DFT results

## CsSbS2 [P21/c]
HSE06 results
calculated minimum direct energy gap: 2.79 eV

## Bi4O7 [No. 2]
HSEsol results
calculated minimum direct energy gap: 2.50 eV
crystallographic density D_x: 9.45 g/cm³
decomposition energy (negative if stable): -13 meV per atom
measured: band gap 1.89 eV (optical gap quoted from earlier work)

## ZnIn2GeN4 [I-42m]
HSE06+D3 results
calculated minimum direct energy gap: 1.69 eV
crystallographic density D_x: 6.76 g/cm³
decomposition energy (negative if stable): 50 meV per atom

## Ba2YInSe5 [No. 36]
HSE06 results
calculated minimum direct energy gap: 2.07 eV
measured: band gap 2.31 eV (powder, diffuse reflectance)

## zinc sulfide [No. 180]
HSE06+D3 results
calculated minimum direct energy gap: 3.09 eV
crystallographic density D_x: 4.68 g/cm³
decomposition energy (negative if stable): 157 meV per atom
measured: ZnS (phase not stated): density 4.06 g/cm³ (single crystal, synthetic); ZnS (zincblende, F-43m): band gap 3.54 eV (300 K, direct)

## MgHfN2 [No. 62]
HSE06 results
calculated minimum direct energy gap: 1.04 eV

## Gd2ZnTiO6 [P21/c]
HSE06 results
calculated minimum direct energy gap: 4.80 eV
calculated energy gap including spin-orbit interaction: 4.79 eV
measured: band gap 3.8 eV (powder, diffuse reflectance)

## CaBe2N2 [No. 140]
HSE06 results
calculated minimum direct energy gap: 3.79 eV

## V3S4 [C2/m]
HSE06 results
calculated minimum direct energy gap: 0.41 eV

## Sc2SeS2 [No. 71]
HSE06 results
calculated minimum direct energy gap: 2.57 eV

## stannite Cu2HgGeTe4 [I-42m]
HSEsol results
calculated minimum direct energy gap: 0.44 eV
crystallographic density D_x: 6.81 g/cm³
decomposition energy (negative if stable): -14 meV per atom
measured: density 6.783 g/cm³ (stannite, 300 K, X-ray)

## nickel niobate [No. 136]
r2SCAN+U results
calculated minimum direct energy gap: 2.69 eV
measured: NiNb2O6 (columbite-type orthorhombic, Pbcn): band gap 2.2 eV

## Sr5Nb4O15 [No. 165]
HSE06 results
calculated minimum direct energy gap: 4.43 eV
calculated energy gap including spin-orbit interaction: 4.39 eV
measured: optical gap 4.04 eV (at an unstated temperature, from the onset of diffuse reflectance, on a powder)

## Mg4MnSe5 [No. 82]
HSE06 results
calculated minimum direct energy gap: 3.35 eV
calculated energy gap including spin-orbit interaction: 3.31 eV

## CuAl3Sb2Se2 [No. 115]
HSE06 results
calculated minimum direct energy gap: 1.34 eV
calculated energy gap including spin-orbit interaction: 1.17 eV
crystallographic density D_x: 4.44 g/cm³
decomposition energy (negative if stable): 59 meV per atom

## potassium molybdate [No. 12]
HSE06 results
calculated minimum direct energy gap: 6.02 eV